Simulation summary

crystal & space group & case & observed & method & remark & result \\
\hline
trigonal RbInBiH & P3m1, No. 156 & - & - & GGA-PBEsol & - & average volume per atom 30.2 Å³ per atom \\
B2 TaMo & - & - & - & r²SCAN & - & formation enthalpy -0.20 eV per atom \\
orthorhombic La$_{2}$Fe$_{2}$CoPtB$_{4}$ & C222, No. 21 & [001] axis strained uniaxially by -0.75% & - & GGA-PBEsol & - & density of states within about 0.2 eV of the Fermi energy 0.507 states/eV per atom; strain energy per atom 0.756 meV per atom; axial stress under uniaxial loading (tensile positive) -2.292 GPa \\
Zn4P6N12S & I-43m & -3% uniaxial strain along [111] & - & HSE & - & m$_{e}$* 1.23 mₑ \\
Se & C2221 & +1% uniaxial strain along [100] & unstrained Se (P21/c): volume = 28.47 Å³/atom (173 K, diffraction) & r²SCAN+D3(BJ) & doubtful: it relaxed to a cell whose proportions differ from the given one's by over 8% & average volume per atom 29.2 Å³ per atom \\
tetragonal Ce$_{2}$Pt$_{4}$ZnPb$_{3}$ & P-4m2, No. 115 & - & - & GGA-PBEsol & - & calculated VBM–CBM gap 0.00 eV \\
ilmenite-type zinc metastannate & - & - & band gap = 3.7 eV (powder, optical absorption) & r²SCAN & - & calculated smallest valence-to-conduction band gap at the same k-point 2.343 eV \\
orthorhombic CuZn$_{5}$ & Cmmm, No. 65 & - & - & MACE-MPA-0 (machine-learned potential) & - & bulk elastic modulus 75 GPa \\
orthorhombic V$_{3}$Mn$_{3}$Ge$_{2}$ & Pmm2, No. 25 & - & - & GGA-PBEsol & - & density of states within about 0.2 eV of the Fermi energy 0.778 states/eV per atom \\
tetragonal CoNi$_{2}$AuIn$_{2}$ & P-4m2, No. 115 & - & - & r²SCAN & not the ground state & formation enthalpy 0.06 eV per atom \\
Ba2AuCuAs2 & P-6m2 & at 6 GPa & - & OFR2 & - & density of states within about 0.2 eV of the Fermi energy 0.089 states/eV per atom \\
TiSnPtS6 & P3m1 & +1.6% biaxial strain in the (0001) plane & - & rev-vdW-DF2 & doubtful: the gap is so narrow that the bands may be crossed or inverted & calculated VBM–CBM gap 0.14 eV \\
CdHgSe2 & P4/mmm & - & - & LDA & - & average volume per atom 21.8 Å³ per atom \\
rhombohedral hafnium disulphide & R-3m, No. 166 & - & HfS2 (P-3m1): bulk modulus = 31.9 GPa & r²SCAN+rVV10 & - & bulk elastic modulus 39 GPa \\
ErTi2Ga4 & I4/mmm & - & - & r²SCAN & doubtful: it includes the strain energy of another functional's geometry & formation enthalpy -0.64 eV per atom \\
monoclinic LiAgBi$_{2}$Se$_{4}$ & P2/m, No. 10 & - & - & HSE & - & calculated smallest valence-to-conduction band gap at the same k-point 1.461 eV \\
InAu3O6 & P-1 & - & - & r²SCAN & doubtful: two programs disagree under PBEsol & average distance from each atom to its closest neighbor 2.005 Å \\
Ti2VPtN & P4/mmm & -1.5% biaxial strain in the (110) plane & - & GGA-PBEsol & - & average volume per atom 12.6 Å³ per atom \\
tetragonal TiPtNiZn & I-4m2, No. 119 & - & - & r²SCAN & - & average volume per atom 13.6 Å³ per atom \\
rhombohedral tantalum(IV) sulfide & R-3m, No. 166 & at p = 1.5 GPa & TaS2 (Fmm2) at ambient pressure: volume = 35.06 Å³/atom (diffraction) & r²SCAN+D3(BJ) & - & average volume per atom 18.9 Å³ per atom \\
Cd2SnGeP4 & Fmm2 & - & - & HSEsol & doubtful: it includes the strain energy of another functional's geometry & ΔE relative to the I-4 configuration 46.73 meV per atom \\
cubic Lu$_{3}$TlC & Pm-3m, No. 221 & - & - & WC & - & calculated VBM–CBM gap 0.00 eV \\
orthorhombic Sc$_{2}$IrCrO$_{8}$ & Cmmm, No. 65 & - & - & HSE & - & maximum atom-resolved spin moment 1.400 μ_B \\
triclinic Ag$_{2}$CdZn$_{3}$Ga$_{2}$S$_{8}$ & P1, No. 1 & [010] axis strained uniaxially by +3% & - & GGA-PBEsol & - & directionally averaged hole effective mass (harmonic mean) 0.447 mₑ; strain energy per atom 3.946 meV per atom; axial stress under uniaxial loading (tensile positive) 2.142 GPa \\